DFT results

Calculations on In₂Al₅As₄Bi₃ in R3m, No. 160 (in the unit cell of In₂Al₅As₄Sb₃) with optB88-vdW yield a calculated energy gap of 0.00 eV.

Calculations on gadolinium orthoarsenate (GdAsO₄) in I4₁/amd, No. 141 (strained +2.25% in shear between [110] and [001]) with PBE0 yield a calculated energy gap of 6.81 eV.

Calculations on MgZrZn in P4/nmm, No. 129 (+3.6% equibiaxial strain in (001)) with optB88-vdW yield a calculated energy gap of 0.00 eV.

Calculations on PbSc2SnO6 in R3 with B1WC yield a calculated energy gap of 3.48 eV.

Calculations on Sc2Cu3Zn in P-3m1 with HSE06 yield a calculated energy gap of 0.00 eV.

With HSE12s, we obtain for ordered Hf₀.₅Zr₀.₅GeAs in P4mm, No. 99 a calculated energy gap of 0.00 eV.

Calculations on beta-YDS with HSE06 yield a calculated energy gap of 6.64 eV.

With HSE06, we obtain for AlBN₂ in Pm, No. 6 (at 5 gigapascals) a calculated energy gap of 2.66 eV.

Calculations on TiCuGa₂ in C2/m, No. 12 with PBEsol+DMFT yield a calculated energy gap of 0.00 eV.

Calculations on TaAu₃ in Pmmn, No. 59 with PBEsol+SOC yield a calculated energy gap of 0.00 eV.

Calculations on V2Mo in I4/mmm with PBEsol yield a calculated energy gap of 0.00 eV.

Calculations on ordered YHf₀.₇₅Zr₀.₂₅Sb in C2/m, No. 12 with PBEsol yield a calculated energy gap of 0.00 eV.

Calculations on Ca2ZrGeN4 in P2/m (at 4 GPa) with LDA yield a calculated energy gap of 0.42 eV.

Calculations on ordered NaZnP₀.₅As₀.₅ in P-6m2, No. 187 with WC yield a calculated energy gap of 0.64 eV.

With HSE12s, we obtain for SrIr2B2 in Fddd a calculated energy gap of 0.00 eV.

Calculations on hexagonal perovskite Ba₅Ta₄O₁₅ with r²SCAN+SOC yield a calculated energy gap of 3.51 eV. In experiments on it, the band gap is 3.98 eV (powder, UV-vis diffuse reflectance).

With HSE06, we obtain for TiPt2Ni in I-4m2 a calculated energy gap of 0.00 eV.

Calculations on RbYSTe in R3m, No. 160 with LAK yield a calculated energy gap of 1.79 eV.

Calculations on LuNi₄Ga in F-43m, No. 216 with HSE06 yield a calculated energy gap of 0.00 eV.

With HSE06+D3(BJ), we obtain for PdGeSe₄ in P2/m, No. 10 a calculated energy gap of 0.00 eV.

Calculations on ordered Cs₀.₅Rb₁.₅KAs in P3m1, No. 156 (uniaxial strain ∥ [0001]: +2%, transverse dimensions constant) with LAK yield a calculated energy gap of 0.35 eV.

With HSE06, we obtain for InGaAlN₃ in P3m1, No. 156 (at 5 gigapascals) a calculated energy gap of 2.05 eV.

With PBEsol, we obtain for InSnSb₂ in Cmmm, No. 65 a calculated energy gap of 0.00 eV.

With HSE06, we obtain for Cd₂Zn₄SeS₅ in P1, No. 1 (under uniaxial strain of +2% in the [001] direction) a calculated energy gap of 2.57 eV.

With PBEsol, we obtain for NiCoO₂ in R-3m, No. 166 (+3.6% (0001) biaxial strain, out-of-plane dimension fixed) a calculated energy gap of 0.00 eV.

Calculations on ordered Cs₀.₅K₀.₅InO in Cm, No. 8 with r²SCAN+D3(BJ) yield a calculated energy gap of 1.04 eV.

With HSE12s, we obtain for Pt₄Ni₆LiAu in I4/mmm, No. 139 a calculated energy gap of 0.00 eV.

Calculations on SnSi5 in P3m1 (+3% biaxial strain in the (0001) plane, other dimensions held) with HSE06 yield a calculated energy gap of 0.82 eV.

Calculations on Ca₄AsSeSCl in I-4m2, No. 119 with HSE06 yield a calculated energy gap of 2.25 eV.

With B1WC, we obtain for pyrite-type MgTe2 in Pa-3 a calculated energy gap of 1.95 eV.

Calculations on Pd7Pb in I4/mmm with HSE06 yield a calculated energy gap of 0.00 eV.

Calculations on SiF3 in Fm-3m with rSCAN yield a calculated energy gap of 4.64 eV.